Simulation summary

Calculations on a freestanding sheet of In2TeSe with DFT-PBE (remark: doubtful) yield an E_vac − E_CBM of 4.19 eV.

Calculations on the (11-20) surface of ferroelectric LiNbO3 (R3c) (10.4 Å film) with DFT-PBE yield an E_vac − E_CBM of 3.53 eV. In the lab, LiNbO3 (R3c) shows an electron affinity of 1.5 eV.

Calculations on the γ-lithium metaaluminate(001) surface (9.4 Å thin film) with PW91 yield an E_vac − E_CBM of 2.59 eV.

With DFT-r2SCAN, we obtain for the (001) surface plane of open-framework elemental silicon (Si24) (Cmcm) (12.7 Å film with H-terminated surfaces) an E_vac − E_CBM of 3.75 eV.

With HSE06@PBE, we obtain for the Zn3SO2(110) surface (Cmc2_1) (10.2 Å thin film) an E_vac − E_CBM of 4.36 eV.

Calculations on the zinc-blende ZnSe(110) surface (12.2 Å thin film) with HSE06@PBE yield an E_vac − E_CBM of 3.83 eV. In the lab, the (110) surface of ZnSe (F-43m) shows an electron affinity of 4.12 eV ((110) face, photoemission ionisation energy minus band gap).

With DFT-HSE06, we obtain for the tetragonal silver indium diselenide(110) surface (8.8 Å thin film) an E_vac − E_CBM of 4.37 eV.

With DFT (LDA), we obtain for the (0001) surface plane of Y2O3 (yttrium(III) oxide) (R-3c) (7.6 Å thin film) an E_vac − E_CBM of 1.61 eV. When Y2O3 (Ia-3) is measured, the electron affinity is 1.84 eV.

Calculations on the (010) surface plane of HfTiO4 (hafnium titanate) (P2_1/m) (7.3 Å thin film) with PBE+U (remark: doubtful: the cells may differ in a second way, such as a distortion that only some of them made, so their differences needn't come from the stated change) yield an E_vac − E_CBM of 3.72 eV.

Calculations on the (010) surface of Al5InP6 (Cm) (5.9 Å film) with DFT-PBE yield an E_vac − E_CBM of 5.12 eV.

Calculations on a freestanding sheet of Sn3GeSSe7 (Pm) (2 monolayers) with MS2 (remark: doubtful) yield an E_vac − E_CBM of 5.48 eV.

Calculations on a freestanding sheet of SnBiSbTe4 (R3m) (1-layer slab) with rev-vdW-DF2 yield an E_vac − E_CBM of 4.47 eV.

Calculations on a freestanding sheet of 2H beta-gallium(II) selenide (4 monolayers) with rev-vdW-DF2 yield an E_vac − E_CBM of 4.38 eV. When GaSe (phase not stated) is measured, the electron affinity is 3.35 eV.

With DFT-PBE, we obtain for the Ga5P2As3(11-20) surface (R3m) (6.0 Å thin film) an E_vac − E_CBM of 4.74 eV.

Calculations on the cubic dimagnesium germanide(111) surface (11.0 Å thin film) with DFT-PBEsol yield an E_vac − E_CBM of 2.87 eV.

With DFT (LDA), we obtain for the (010) surface of Sc2InY2N5 (Immm) (7.0 Å film) an E_vac − E_CBM of 3.45 eV.

Calculations on the corundum-type gallia(0001) surface (13.5 Å thin film) with rSCAN yield an E_vac − E_CBM of 3.86 eV. Experimentally, Ga2O3 (C2/m) has an electron affinity of 4 eV.

With DFT (LDA), we obtain for the (11-20) surface of GaAl4Sb5 (R3m) (8.8 Å film) an E_vac − E_CBM of 4.10 eV.

With DFT-PBEsol, we obtain for the monoclinic InGaO3(001) surface (11.8 Å thin film) an E_vac − E_CBM of 5.96 eV.

Calculations on a sheet of WMoS4 (under +1% of biaxial strain in its plane) with DFT-PBEsol yield an E_vac − E_CBM of 4.15 eV.

Calculations on the (11-20) surface plane of barium copper phosphide (BaCuP) (P6_3/mmc) (4.2 Å thin film) with PW91 yield an E_vac − E_CBM of 1.43 eV.

With HSEsol, we obtain for the SnSiO4(100) surface (I-4) (5.3 Å thin film) an E_vac − E_CBM of 4.72 eV.

Calculations on the alpha-cadmium(II) sulfate(100) surface (6.6 Å thin film) with PBE+D3 yield an E_vac − E_CBM of 4.80 eV.

Calculations on a sheet of Ga2TeSe (P3m1) (3 layers) with HSE06@PBE (remark: doubtful) yield an E_vac − E_CBM of 3.61 eV.

Calculations on the w-boron nitride(11-20) surface (P6_3mc) (6.4 Å thin film) with DFT-PBEsol yield an E_vac − E_CBM of 2.98 eV. In experiments on BN (cubic, F-43m), the electron affinity is -0.3 eV.

Calculations on a freestanding sheet of lithium bismuth chloride (LiBiCl4) (C2/m) (2 monolayers) with DFT (LDA) yield an E_vac − E_CBM of 4.86 eV.

Calculations on the (010) surface plane of aluminum gallium arsenide (AlGaAs2) (Cm) (9.9 Å thin film) with PW91 yield an E_vac − E_CBM of 3.93 eV.

Calculations on a freestanding sheet of Sb2SeTe2 (R3m) (1-layer slab) with DFT (LDA) (remark: doubtful) yield an E_vac − E_CBM of 4.74 eV.

Calculations on a freestanding sheet of In2SeS with HSEsol (remark: doubtful) yield an E_vac − E_CBM of 4.52 eV.

With PBE+D3(BJ), we obtain for a freestanding sheet of MoSSe (P6_3mc) (2 monolayers) (remark: doubtful) an E_vac − E_CBM of 4.94 eV.

With DFT-PBEsol, we obtain for the (11-20) surface plane of gold gallium telluride (AuGaTe2) (R3m) (8.9 Å thin film) an E_vac − E_CBM of 4.39 eV.

With DFT-PBEsol, we obtain for the (11-20) surface of Hg4ZnSe5 (R3m) (8.7 Å film) an E_vac − E_CBM of 4.78 eV.